Calculated properties

r2SCAN meta-GGA predicts that rhombohedral In3Rh2Li3 (R3m) has a cell volume per atom of 16 Å^3/atom.
r2SCAN meta-GGA predicts that MgZr2Cu (P4mm) has a cell volume per atom of 20 Å^3/atom.
revTPSS gives cubic Ni3Mo3C (Fd-3m) a cell volume per atom of 12 Å^3/atom.
r2SCAN meta-GGA gives orthorhombic Ir2MgY2 (Immm) a cell volume per atom of 21 Å^3/atom.
r2SCAN+U gives monoclinic W16SnSr7O48 (Cm) a cell volume per atom of 14 Å^3/atom.
r2SCAN+rVV10 predicts that β-gallium nitride (spin-paired calculation) has a cell volume per atom of 11 Å^3/atom. Measurements on GaN (P63mc) find a volume of 11.52 Å³/atom (diffraction).
r2SCAN meta-GGA predicts that cubic Ir2MgSi (Fm-3m) has a cell volume per atom of 13 Å^3/atom.
r2SCAN meta-GGA gives hexagonal Zr5BBi3 (P6_3/mcm) a cell volume per atom of 21 Å^3/atom.
HSE06+D3 predicts that AgGaTeSe (I212121) has a cell volume per atom of 26 Å^3/atom.
r2SCAN+rVV10 predicts that monoclinic MnGeBr4 (C2/m) has a cell volume per atom of 28 Å^3/atom.
r2SCAN meta-GGA gives Zr5AuSb3 (P63/mcm) (no spin) a cell volume per atom of 22 Å^3/atom.
r2SCAN meta-GGA gives rhombohedral Lu2SI2 (R-3m) a cell volume per atom of 29 Å^3/atom.
r2SCAN meta-GGA gives monoclinic CuY3Ge3 (C2/m) a cell volume per atom of 21 Å^3/atom.
DFT (PBEsol) predicts that hexagonal PbCuTm (P6_3mc) has a cell volume per atom of 21 Å^3/atom.
r2SCAN meta-GGA gives tetragonal PbLi2GeS4 (I-42m) a cell volume per atom of 21 Å^3/atom.
r2SCAN meta-GGA predicts that Ni3RuSi4 (Pm) has a cell volume per atom of 12 Å^3/atom.